Simulation summary

| formula | symmetry | case | functional | remark | result | experiment |
|---|---|---|---|---|---|---|
| RuSi | F-43m | - | DFT-PBE | - | formation enthalpy 0.3 eV/atom | RuSi (phase not stated): formation enthalpy -84.5 kJ/mol (298 K) |
| ruthenium nickel silicide (RuNi4Si10) | R-3m | - | SevenNet-0 (machine-learned potential) | - | G_Hill 17.62 GPa; isotropic Young's modulus in the Voigt–Reuss–Hill (VRH) scheme 50.87 GPa; elastic modulus C11 173.6 GPa; elastic modulus C12 137.7 GPa; elastic modulus C13 135.3 GPa; elastic modulus C33 195.5 GPa | - |
| 3R-MoSSe | - | -2% biaxial strain in the (0001) plane | PBE+D3(BJ) | without LO-TO splitting | maximum zone-center phonon frequency (no LO-TO splitting) 442 cm^-1 | MoSSe (Janus 2H-type monolayer, P3m1): highest zone-centre phonon 441 cm⁻¹ (monolayer, 298 K, Raman) |
| vanadium niobium oxide (VNbO4) | Cmmm | - | DFT-PBEsol | - | V/N 11 Å³ per atom | - |
| indium gallium aluminum oxide (InGa2AlO6) | R3 | -3% biaxial strain in the (0001) plane | DFT (LDA) | doubtful | hole eff. mass (directional harmonic avg.) 2.452 m_0 | - |
| PbZrO2Se | P4/mmm | - | DFT-PBEsol | - | theoretical Eg (direct) 1.012 eV | - |
| CdSiMoO6 | P312 | - | BLYP | - | formation enthalpy -2.0 eV/atom | - |
| silver copper oxide (AgCu7O4) | R-3m | -3% uniaxial strain along [1-100] | DFT-PBE | - | theoretical band gap Eg 0.3 eV | - |
| ordered Ge0.375Si0.625 | Pm | - | DFT-PBE | - | unit-cell edge length a 6.800 Å; unit-cell edge length b 3.929 Å; c-axis lattice parameter 12.97 Å; theoretical density 3.435 g/cm3; average nearest-neighbor distance 2.398 Å; conventional-cell β 90.01 degrees | - |
| ordered Sn0.5Ge0.5O2 | P-42_1m | +3.38% shear strain between [100] and [001] | hybrid DFT (HSE06) | - | theoretical Eg (direct) 2.848 eV | - |
| ordered PbS0.25Se0.75 | Pmm2 | - | DFT (LDA) | doubtful: the gap is so narrow that the bands may be inverted | effective mass of electrons 0.12 m_0 | - |
| ordered Si0.5Sn0.5 | Cm | - | DFT-PBEsol | - | shortest Si nearest-neighbour distance 2.406 Å; distance from silicon to the furthest atom in its first coordination sphere 2.690 Å | - |
| TiGe2TaO6 | Fm-3m | at 16 GPa | optB86b-vdW | - | electronic DOS in a window of about ±0.2 eV centered on the Fermi energy 0.407 states/eV per atom | - |
| tantalum iridium oxide (TaIrO4) | P2_1/c | - | DFT-PBE | doubtful: the gap is so narrow that the bands may be inverted | hole eff. mass (directional harmonic avg.) 1.125 m_0 | - |
| ordered In0.75Ga0.25P | Pmm2 | - | PET-MAD-S 1.6 (machine-learned potential) | - | V/N 24 Å³ per atom | - |
| WSeTe | - | sheet | DFT-PBEsol | - | minimum optical phonon frequency ω_min at the Γ point (imaginary modes negative) 140.2 cm^-1 | - |